First-principles data

crystal & symmetry & case & functional & remark & volume [Å³/atom] & lab value \\
\hline
ordered SnS0.5Te0.5 & P4/mmm & - & SCAN+rVV10 & - & 28.1 & - \\
In3Al3Se2Te4 & Cm & (001) in-plane biaxial strain of +0.5% & r2SCAN+D3(BJ) & - & 32.3 & - \\
KLaCl4 & P4/mmm & - & LAK & - & 29.2 & - \\
MgGeAs2 & I-42d & - & GGA-PBEsol & - & 24.7 & - \\
CsKIn2O2 & Cm & - & optB88-vdW & - & 26.0 & - \\
BaBiLiSSe2 & Cmcm & - & GGA-PBEsol & - & 25.6 & - \\
Pd2Zn3 & P-3m1 & +3% biaxial strain in the (0001) plane & DFT-LDA & - & 15.6 & - \\
Mg2Sc2Li & I4/mmm & - & GGA-PBEsol & - & 21.7 & - \\
yttrium disilicate & Fd-3m & under uniaxial strain of -1% in the [110] direction & PET-MAD-S 1.6 (machine-learned potential) & - & 10.1 & unstrained Y2Si2O7 (C2/m): volume 12.92 Å³/atom (280 K, diffraction) \\
Ni5In2 & Cccm & (001) in-plane biaxial strain of +1.5% & r2SCAN+rVV10 & - & 13.3 & - \\
TiRuFe2 & P4/mmm & - & GGA-PBEsol & not the ground state & 12.5 & - \\
B5PBi2Sb2 & I-4m2 & - & vdW-DF & - & 18.9 & - \\